Computed values

Ge3SSe5 [P31m], in the Pt3SSe5 lattice by HSE06+D3(BJ) -> calculated band gap 0.0 eV
Hf3CoBi [P21/m] by HSE06 hybrid DFT -> formation energy -0.2 eV per atom
C5H4Br2OS2 [C2/c], at 4 GPa by HSE06+D3(BJ) -> volume 12 Å³ per atom [experiment: C5H4Br2OS2 (C2/c) at ambient pressure: volume 15.00 Å³/atom (100 K, diffraction)]
BaPb2Te3 [P-3m1], biaxially strained by -1% in the (0001) plane by r2SCAN meta-GGA -> hole mass (harmonic mean over directions) 0.303 m_e, median energy of the optical transitions 3.220 eV, energy relative to the unstrained cell 1.341 meV/atom, mean in-plane stress, positive in tension -0.525 GPa
HfSn4Se7Te3 [P3m1] by OFR2 (remark: doubtful: it includes the strain energy of another functional's geometry) -> formation energy -0.5 eV per atom
CePtNi3Pd [Imma] by SevenNet-0 (machine-learned potential) -> formation energy -0.5 eV per atom
CsLaTi2O6 [P4/mmm] by DFT-LDA -> calculated smallest direct gap 1.658 eV
InGa3Tl4Se8 [P3m1], biaxially strained by +1% in the (0001) plane by r²SCAN+D3(BJ) -> energy relative to the unstrained cell 1.338 meV/atom, mean in-plane stress, positive in tension 0.784 GPa
TeOCl4 [I4/m] by HSE06 hybrid DFT -> calculated smallest direct gap 2.370 eV
C4H6N2S2Sn [Pmmn] by HSE06+D3 -> longest distance from S to its first shell of neighbours 1.594 Å
Hf5Ir [C2/m] by PET-MAD-S 1.6 (machine-learned potential) -> formation energy -0.3 eV per atom
TiRu7 [Fm-3m] by PET-OMat-S (machine-learned potential) -> longitudinal speed of sound in a polycrystal 6.186 km/s, transverse speed of sound in a polycrystal 3.358 km/s, elastic Debye temperature 462.7 K
Rh3Co2 [R-3m] by optPBE-vdW -> density of states within about 0.2 eV of the Fermi level 1.433 states/eV per atom, spin polarisation near the Fermi level -13.97 %, largest spin moment on one atom 1.732 μB
LaAg3O4 [Pm-3n] by TM -> volume 14 Å³ per atom
Sc6Zn6SnPb2 [C2/m] by SevenNet-l3i5 (machine-learned potential) -> bulk modulus 76 GPa
YScGaN3 [Imm2] by r2SCAN meta-GGA -> calculated band gap 1.4 eV
LiFeHfSnO6 [R3] by r²SCAN+rVV10 (remark: not the ground state) -> net magnetic moment 0.5 μB per atom
K2MnCl4Br2 [I4/mmm] by DFT (PBEsol) -> volume 26 Å³ per atom
Ba5V5O14 [P-3m1], (0001) in-plane biaxial strain of +1.5%, no out-of-plane cell relaxation by PET-OMat-S (machine-learned potential) -> energy relative to the unstrained cell 4.487 meV/atom, mean in-plane stress, positive in tension 3.047 GPa
CuInGeS4 [I-4] by DFT (PBEsol) -> volume 22 Å³ per atom
Ba2PdAg3Ga4 [P-4m2] by HSE12s -> calculated band gap 0.0 eV
Ba2Rh2Zn [Immm] by r2SCAN meta-GGA -> density 7.348 g/cm³, mean distance to the nearest neighbour 2.829 Å, lattice constant a 4.242 Å, lattice constant b 6.064 Å, lattice constant c 9.591 Å, shortest distance from Rh to another atom 2.557 Å
Mn6NiAs2 [P-62m] by DFT (PBEsol) (remark: doubtful) -> density 7.738 g/cm³, mean distance to the nearest neighbour 2.365 Å, lattice constant a 6.206 Å, lattice constant c 3.462 Å, mean distance from the Mn site to its first shell of neighbours 2.640 Å
C10H9NO2 [P21], external pressure of 2 GPa by rVV10 -> calculated band gap 2.5 eV
Hf2MnNi2 [Immm] by r2SCAN meta-GGA -> net magnetic moment 0.7 μB per atom
Mn5Ir [Cmmm] by PBEsol+SOC -> density of states within about 0.4 eV of the Fermi level 1.150 states/eV per atom, largest spin moment on one atom 3.146 μB, largest orbital moment on one atom, in size 0.047 μB
W8Pt [I4/mmm] by r2SCAN meta-GGA -> formation energy 0.1 eV per atom
Fe7Pd9 [I4/mmm], +0.5% biaxial strain in the (110) plane by SevenNet-l3i5 (machine-learned potential) (remark: not the ground state; doubtful: it relaxed to a cell whose proportions differ from the given one's by over 8%) -> energy relative to the unstrained cell 0.688 meV/atom, mean in-plane stress, positive in tension 1.566 GPa
Mn2Co3Si [P63/mmc] by r2SCAN meta-GGA -> bulk modulus 167 GPa
C13H16Ru [P-1] by r²SCAN+D3(BJ)-ATM (remark: doubtful: the cell isn't fully relaxed) -> volume 8 Å³ per atom [experiment: volume 8.54 Å³/atom (100 K, diffraction)]
GaB5P6 [P3m1], (10-10) in-plane biaxial strain of +3%, no out-of-plane cell relaxation by HSE06 hybrid DFT -> density of states within about 0.4 eV of the Fermi level 0.031 states/eV per atom
zeta-Mn2N [Pbcn] by DFT-LDA -> density of states within about 0.4 eV of the Fermi level 0.690 states/eV per atom, spin polarisation near the Fermi level 4.77 %, largest spin moment on one atom 2.274 μB [experiment: ordered moment 1.6 μB (orthorhombic, for Mn, 120 K)]